Bi6SSe4Te4, sheet by DFT-PBEsol → formation enthalpy -0.29 eV per atom
CsBe2BO3F2 (space group R32) by DFT-r2SCAN → formation enthalpy -3.07 eV per atom
VMoSe2Te2, nanosheet by DFT-PBE → formation enthalpy -0.46 eV per atom
SrCaPb2O6 (space group P4/mmm) by PW91 → formation enthalpy -1.53 eV per atom
Cs2Au2Br5I (space group Fmm2) by PBE+D3 → formation enthalpy -1.19 eV per atom
AlB5N6 (space group Pm) by vdW-DF-C09 (remark: doubtful: it relaxed to a cell whose proportions differ from the given one's by over 8%) → formation enthalpy -1.36 eV per atom
TiWNS (space group P-6m2) by PET-OMat-S (machine-learned potential) → formation enthalpy -0.77 eV per atom
In3As2Sb (space group Imm2) by DFT-r2SCAN → formation enthalpy -0.33 eV per atom
SrNbO2Te (space group P4/mmm) by DFT-PBE (remark: doubtful: it includes the strain energy of another functional's geometry) → formation enthalpy -1.68 eV per atom
InScO3 (space group P6_3/mmc) by DFT-r2SCAN (remark: doubtful: it includes the strain energy of another functional's geometry) → formation enthalpy -2.76 eV per atom
BaFe2HfO6 (space group P4/mmm) by DFT-PBEsol → formation enthalpy -2.03 eV per atom
AuSn (space group P3m1) by revTPSS (remark: doubtful: it includes the strain energy of another functional's geometry) → formation enthalpy 0.02 eV per atom [measured: AuSn (hexagonal, P63/mmc): formation enthalpy -30.5 kJ/mol (298 K)]
Ga3Al2BN6 (space group P3m1) by PET-OMAD-S (machine-learned potential) → formation enthalpy -0.84 eV per atom
HfTiO4 (space group P-4m2) by DFT-r2SCAN → formation enthalpy -3.52 eV per atom [measured: HfTiO4 (orthorhombic alpha-PbO2 type, disordered, Pbcn): formation enthalpy -2034 kJ/mol (powder, 298 K, oxide-melt solution calorimetry with tabulated oxide enthalpies)]
LuVS4 (space group I41/amd) by DFT-PBEsol → formation enthalpy -1.17 eV per atom
GaAl2AsSb2 (space group P3m1) by PET-OMAD-S (machine-learned potential) → formation enthalpy -0.19 eV per atom
YMn4Si4 (space group P4_2/n) by DFT-PBE → formation enthalpy -0.35 eV per atom
La3AlO6 (space group R-3) by vdW-DF-cx (remark: doubtful: it includes the strain energy of another functional's geometry) → formation enthalpy -3.39 eV per atom
In3Ga2 (space group C2/m) by DFT (LDA) (remark: doubtful: it includes the strain energy of another functional's geometry) → formation enthalpy 0.08 eV per atom
LiCaLaHf3O9 (space group P3m1) by DFT-PBE → formation enthalpy -3.22 eV per atom
CdZnO2 (space group P3m1) by DFT-PBEsol → formation enthalpy -1.21 eV per atom
CaSrHf2O6 (space group Amm2) by DFT-PBE → formation enthalpy -3.41 eV per atom
NiFe2 (space group Fm-3m) by MACE-MPA-0 (machine-learned potential) → formation enthalpy 0.50 eV per atom
InGa2AlO6 (space group R3) by DFT (LDA) (remark: doubtful: it includes the strain energy of another functional's geometry) → formation enthalpy -2.44 eV per atom